When antifluorite Li2Te is calculated with r2SCAN meta-GGA, the volume is 23.1 Å³/atom. Experimentally, Li2Te (Fm-3m) has a volume of 22.93 Å³/atom (diffraction).

We ran r2SCAN meta-GGA on Cr3Si-type AlNb3 and found that its volume is 17.4 Å³/atom.

When tetragonal Pt2TmSi2 (I4/mmm) is calculated with r2SCAN meta-GGA, the volume is 16.8 Å³/atom. In experiments on it, the volume is 16.73 Å³/atom (diffraction).

We ran r2SCAN meta-GGA on tetragonal FeTa4Ge (P4/mcc) and found that its volume is 16.3 Å³/atom.

When cubic TaLiF6 (Fm-3m) is calculated with DFT (PBEsol), the volume is 15.2 Å³/atom.

We ran r2SCAN+D4 on monoclinic ScOI (C2/m) and found that its volume is 22.5 Å³/atom.

We ran r2SCAN+rVV10 on cubic YAgCs2Cl6 (Fm-3m) and found that its volume is 30.0 Å³/atom.

When hexagonal GaKGe (P63/mmc) is calculated with r2SCAN+rVV10, the volume is 27.4 Å³/atom.

We ran r2SCAN+rVV10 on cubic perovskite PbRbI3 and found that its volume is 49.1 Å³/atom.

When orthorhombic Bi2Fe (Pnnm) (ISPIN = 1) is calculated with r2SCAN meta-GGA, the volume is 22.5 Å³/atom.

When PtHg (P4/mmm) is calculated with r2SCAN meta-GGA, the volume is 17.6 Å³/atom. Experiment gives it a volume of 16.88 Å³/atom (diffraction).

When trigonal CdCuLaP2 (P3m1) is calculated with BEEF-vdW, the volume is 22.0 Å³/atom.